GaGe (F-43m) by GGA-PBEsol -> mass per unit volume 5.115 g/cm^3, mean NN distance 2.467 Å, a 5.696 Å, ⟨d_NN⟩ (Ga site, 4-fold coordination) 2.467 Å
CoNiCu2 (Pmm2), +1% uniaxial strain along [001] by r²SCAN -> magnetic moment 0.6 μB/atom
2H-indium monoarsenide by r²SCAN+SOC -> C44 23.28 GPa, Poisson's ratio (Hill) 0.287, theoretical Vickers hardness (H_v, empirical model) 4.250 GPa, polycrystalline longitudinal sound velocity 4.128 km/s, v_t (polycrystal) 2.255 km/s, Debye temperature derived from elastic moduli 245.2 K [experiment: InAs (F-43m): Poisson's ratio = 0.28 (polycrystal), Knoop hardness = 3.8 GPa, longitudinal speed of sound = 4.2 km/s, transverse speed of sound = 2.35 km/s; InAs (sphalerite, F-43m): Debye temperature = 249 K]
α-molybdenum diboride, -3% biaxial strain in the (0001) plane, other dimensions held by GGA-PBE -> D(E) averaged from about 0.2 eV below to about 0.2 eV above E_F 0.452 states/eV per atom, Fermi velocity averaged over the Fermi surface 6.978 10⁵ m/s
cubic barium zirconium oxide, at 12 GPa by GGA-PBE -> volume per atom 14 Å3/atom [experiment: BaZrO3 (Pm-3m) at ambient pressure: volume = 14.73 Å³/atom (diffraction)]
Hf3ZrO8 (P-4m2), -3% biaxial strain in the (001) plane by GGA-PBE -> perpendicular strain ε_⊥ along the (001) normal 1.555 %
bcc metallic silver by GGA-PBEsol -> volume per atom 17 Å3/atom [experiment: Ag (Fm-3m): volume = 17.05 Å³/atom (293 K, diffraction)]
Sn5GeSi2 (Cm) by SevenNet-l3i5 (machine-learned potential) -> volume per atom 30 Å3/atom
orthorhombic calcium titanium trioxide by GGA-PBEsol -> m_e* 0.72 m_e
TiSi3O8 (R3m) by r²SCAN (remark: doubtful: it includes the strain energy of another functional's geometry) -> E_f -3.1 eV atom⁻¹
Li4TaCo3O8 (R-3m) by vdW-DF2 -> volume per atom 10 Å3/atom
WMoS6 (Amm2), +1.5% biaxial strain in the (001) plane by rVV10 -> a 4.721 Å, lattice parameter b 4.443 Å, cell length c 17.39 Å, mass per unit volume 4.298 g/cm^3, mean NN distance 2.258 Å, distance from tungsten to the closest atom in its first coordination shell 2.137 Å
HfSn2STe4Se, sheet by GGA-PBEsol -> work function φ 5.2 eV
GeSiO4 (Cc), -1.6% biaxial strain in the (001) plane by GGA-PBE (remark: doubtful) -> harmonic average of the effective mass of holes over crystal directions 3.559 m_e
AlInGa2O6 (P-3m1) by GGA-PBEsol -> softest optical mode frequency at q = 0 (negative if unstable) 97.10 cm^-1, ⟨ε_∞⟩ 4.129, zero-frequency electronic refractive index (directional average) 2.032, n_e − n_o 0.015
KTaS3 (R3m) by r²SCAN -> m_e* 0.47 m_e
Sc2GaAlO6 (P-6m2), at 16 GPa by LDA -> volume per atom 10 Å3/atom
Cd2InSbO2 (I4/mmm), at 2.5 GPa by r²SCAN -> D(E) averaged from about 0.2 eV below to about 0.2 eV above E_F 0.110 states/eV per atom
In2AsSb (P-4m2) by vdW-DF-cx -> E_f -0.1 eV atom⁻¹
Hg5Zn3S4Se4 (Cm) by Stillinger-Weber (force field) -> softest optical mode frequency at q = 0 (negative if unstable) 37.99 cm^-1
PbCdTe2 (R-3m), -0.5% biaxial strain in the (0001) plane by GGA-PBEsol (remark: doubtful) -> D(E) averaged from about 0.2 eV below to about 0.2 eV above E_F 0.109 states/eV per atom
TaNb3P4 (C2), +2% uniaxial strain along [100] by GGA-PBEsol -> longest P–neighbour distance in the first coordination sphere 2.562 Å, average lateral strain -0.451 %
Mg3PAs (Cmme), -3% biaxial strain in the (100) plane by GW (G₀W₀@PBE) -> calculated bandgap energy 1.3 eV
cubic CsO4Cl (F-43m) by GGA-PBE -> volume per atom 22 Å3/atom [experiment: volume = 21.01 Å³/atom (diffraction)]
ZrMoWTiO8 (Pm) by AM05 -> magnetic moment 0.1 μB/atom
Bi2Te (P-3m1) by r²SCAN+D4 -> volume per atom 35 Å3/atom
4H-carborundum (P6_3mc), at 10 GPa by HSE06 -> calculated bandgap energy 3.2 eV [experiment: SiC (4H, P63mc) at ambient pressure: band gap = 3.2 eV (300 K)]
ZrWO4 (Pc) by RPBE (remark: doubtful: it includes the strain energy of another functional's geometry) -> E_f -2.3 eV atom⁻¹
IrCo (R-3m), +1% biaxial strain in the (0001) plane by LAK -> D(E) averaged from about 0.4 eV below to about 0.4 eV above E_F 1.018 states/eV per atom, maximum local spin moment 2.058 μB
cohenite (triiron carbide) by rSCAN -> magnetic moment 1.7 μB/atom [experiment: saturation moment per atom = 1.2 μB (cementite, 291 K, average per Fe atom at 18 C)]
ZnSiBi2 (P4/mmm) by LDA -> D(E) averaged from about 0.2 eV below to about 0.2 eV above E_F 0.494 states/eV per atom
Sn3CGe2 (Cm) by GGA-PBEsol -> E_f 0.4 eV atom⁻¹